Simulation summary

Task: estimate the r²SCAN result for HgSO4 in Pmn21.
Answer: electron effective mass along a 0.30 m_e, electron effective mass along [001] 0.44 m_e and electron effective mass m$_e$* along the b direction 0.45 m_e

Task: estimate the r²SCAN+U+rVV10 result for TlFe2SnCl8 in P1.
Answer: principal EFG component V$_{zz}$ at the Tl site -4.52 ×10²¹ V/m², Tl quadrupolar asymmetry parameter η$_Q$ 0.83, principal EFG component V$_{zz}$ at the Sn site -13.1 ×10²¹ V/m² and Sn quadrupolar asymmetry parameter η$_Q$ 0.56

Q: What does r²SCAN give for YMgB in Cmcm?
A: The real relative permittivity (n² − k²) at 633 nm is -8.7 and the imaginary part of the dielectric constant at a wavelength of 633 nm is 17.

Task: estimate the r²SCAN+rVV10 shifted to the HSE06 gap result for CuTaS$_3$ in P2$_1$/m.
Answer: index of refraction at 25° to the a-axis for a wavelength of 589 nm 2.83, refractive index at 589 nm at 17° to the c axis 3.16 and b-axis refractive index at 589 nm 3.49

Task: estimate the r²SCAN+rVV10 result for Cs$_2$Pb$_3$Br$_8$ in C2/m.
Answer: electron effective mass m$_e$* along the b direction 0.36 m_e, electron effective mass along [001] 0.61 m_e and conduction-band effective mass along the bc-plane normal 1.9 m_e

Q: What does r²SCAN give for MgHf$_2$Rh$_4$Sn in R-3m?
A: The absorption cross section per unit volume of a small sphere in water from 400 to 700 nm is 14 μm²/μm³ and the absorption cross section per unit volume of a small sphere in water from 700 to 1350 nm is 5.9 μm²/μm³.

Task: estimate the r²SCAN result for ZnSbF$_6$ in R-3.
Answer: ε$_2$ at 3 eV excluding the intraband (Drude) term 0.00 and ε$_2$ at 5 eV excluding the intraband (Drude) term 0.99

Q: What does r²SCAN give for Nb$_4$CuGaC$_2$ in P-6m2?
A: The formation energy per atom is -0.4 eV/atom.

Q: What does r²SCAN give for Ta$_2$SiC in P6$_3$/mmc?
A: The shear elastic modulus is 121 GPa, the Young's modulus is 310 GPa, the Poisson ratio is 0.28, the density is 12.2 g cm⁻³, the hydrostatic bulk modulus is 235 GPa and the universal anisotropic index is 1.3.

Q: What does r²SCAN give for Y$_4$CTe in C2/c?
A: The V/N is 27 Å^3/atom.

Q: What does r²SCAN give for triclinic EuBO$_3$?
A: The V/N is 12 Å^3/atom.
In the lab, it shows a volume of 11.64 Å³/atom (diffraction).

Task: estimate the r²SCAN+rVV10 result for Bi2HgF12 in P-1.
Answer: V/N 15 Å^3/atom

Q: What does r²SCAN give for Nb$_2$CrMn$_5$B$_2$ in P4/mbm?
A: The occupation n_2p per B atom is 2.8 and the normalized first moment of the occupied B 2p projected density of states about E$_F$ is -3.90 eV.

Task: estimate the r²SCAN+rVV10 result for Ba$_3$AsN in Pnma.
Answer: V/N 31 Å^3/atom

Task: estimate the r²SCAN result for Sr5Ga2 in Ibam.
Answer: lightness (L*) 81, a* coordinate in CIELAB color space -3, CIELAB b* 4 and metric chroma C*$_{ab}$ 5

Task: estimate the r²SCAN result for Ca2PdCu in Fm-3m.
Answer: absorption cross section per unit volume of a small sphere in water from 400 to 700 nm 39 μm²/μm³ and absorption cross section per unit volume of a small sphere in water from 700 to 1350 nm 5.0 μm²/μm³

Task: estimate the r²SCAN result for HfH2S in R3m.
Answer: occupation n_5d per Hf atom 2.9, occupation n_1s per H atom 1.1, barycentre of the filled part of the H 1s band referenced to the valence band edge E$_v$ -5.81 eV, occupation n_3p per S atom 4.6 and barycentre of the filled part of the S 3p band referenced to the valence band edge E$_v$ -3.98 eV

Task: estimate the r²SCAN shifted to the HSE06 gap result for CaLu$_2$O$_4$ in Fd-3m.
Answer: direct absorption edge (α = 10 μm⁻¹) 6.24 eV, α$_{dir}$(589 nm) 0.00 per μm and limiting efficiency of a 0.5-micrometre-thick solar cell based on the direct absorption spectrum 0.0 %

Task: estimate the r²SCAN+rVV10 result for C$_{22}$H$_{28}$N$_2$NiO$_{10}$ in P-1.
Answer: V/N 9 Å^3/atom

Task: estimate the r²SCAN result for CuTa4Te4Se4 in F-43m.
Answer: Drude plasma frequency 1.76 eV, square root of the mean-square Fermi velocity 2.17 ×10⁵ m/s and ρ·λ 40.6 ×10⁻¹⁶ Ω m²

Q: What does r²SCAN give for La$_2$Pt$_3$As in Fmmm?
A: The principal EFG component V$_{zz}$ at the As site is -10.8 ×10²¹ V/m², the As quadrupolar asymmetry parameter η$_Q$ is 0.02, the magnitude of e²qQ/h at the As site is 81.5 MHz and the highest As NQR frequency is 40.8 MHz.

Q: What does r²SCAN+rVV10 give for Ba$_2$TbInS$_5$ in Cmc2$_1$?
A: The electron effective mass along a is 0.22 m_e, the electron effective mass along [001] is 0.39 m_e and the electron effective mass m$_e$* along the b direction is 0.66 m_e.

Q: What does r²SCAN+rVV10 give for Ca5Sn3S11 in P-1?
A: The CBM effective mass is 0.79 m_e.

Q: What does HSE06 give for AsSe in Pmma?
A: The calculated energy band gap is 0.0 eV.
Experimentally, AsSe (amorphous) has an optical gap of 1.55 eV (298 K, photon energy where absorption coefficient is about 8 cm-1, optical transmission).

Q: What does r²SCAN give for Ti3WMn2 in P4/mmm?
A: The 3d-projected local density of states at the Fermi level per eV per titanium atom is 0.96, the 5d-projected local density of states at the Fermi level per eV per tungsten atom is 0.73 and the 3d-projected local density of states at the Fermi level per eV per manganese atom is 0.88.

Q: What does r²SCAN+U give for MgFe$_2$SnO$_6$ in R3?
A: The occupation n_2p per O atom is 5.2 and the barycentre of the filled part of the O 2p band referenced to the valence band edge E$_v$ is -2.58 eV.

Task: estimate the r²SCAN result for C14 CeOs$_2$ in P6$_3$/mmc.
Answer: lightness (L*) 83, a* coordinate in CIELAB color space -1, CIELAB b* 2 and metric chroma C*$_{ab}$ 2

Q: What does r²SCAN give for IrPt$_5$ in C2/m?
A: The nearest-neighbour Ir–Pt distance is 2.73 Å and the nearest-neighbour Pt–Pt distance is 2.75 Å.

Q: What does r²SCAN+rVV10 give for CaMg3Bi3 in R-3?
A: The real relative permittivity (n² − k²) at 633 nm is 6.5 and the imaginary part of the dielectric constant at a wavelength of 633 nm is 1.4.

Q: What does r²SCAN give for Ba$_2$Sr$_3$Al$_9$ in R-3m?
A: The reflectance at a wavelength of 450 nm is 57 %, the reflectance at a wavelength of 550 nm is 55 %, the reflectance at a wavelength of 633 nm is 53 % and the reflectance at a wavelength of 650 nm is 53 %.

Task: estimate the r²SCAN result for NaFeTiTe$_3$ in P-1 (remark: With all its spins parallel, the crystal lies 33 meV per spin above this order in r2SCAN, which is far less than in the model. So its spins don't follow the model, and none of these values can be relied on).
Answer: magnetic ordering temperature in the mean-field approximation 1020 K

Q: What does r²SCAN give for Ni2Pd4Cu3 in C2/m?
A: The formation energy per atom is 0.0 eV/atom.